First-principles data

HSE run on kesterite-type Cu₂ZnGeTe₄, uniaxial [100] strain of -1% finished: calculated direct band gap = 0.726 eV
GGA-PBEsol run on BaHfBi₂ (space group R3̄m), -2% (0001) biaxial strain finished: V/N = 32.1 Å³ per atom
vdW-DF3-opt1 run on chalcopyrite Ga₀.₅Al₀.₅P finished: formation energy per atom = -0.53 eV/atom
HSE run on ilmenite NiTiO3 (space group R-3), -1% uniaxial strain along [0001] (remark: not the ground state) finished: V/N = 10.0 Å³ per atom; vs experiment: unstrained NiTiO3 (R-3): volume 10.11 Å³/atom (diffraction)
SevenNet-l3i5 (machine-learned potential) run on La₂AgZn₃ (space group Cm) finished: V/N = 23.4 Å³ per atom
GFN1-xTB (tight binding) run on In₃P₂As (space group Imm2) finished: lowest optical-branch frequency at the BZ center (negative for an imaginary mode) = 39.72 1/cm
rVV10 run on PbBrI (space group R3̄m) (remark: without LO-TO splitting) finished: highest optical phonon frequency at Γ = 130 1/cm
PET-OMAD-S (machine-learned potential) run on ZnAlBO₄ (space group I4̄), -1.6% (001) biaxial strain finished: elastic strain energy = 2.761 meV atom⁻¹, average in-plane stress (σ_xx + σ_yy)/2 (tensile > 0) = -2.717 GPa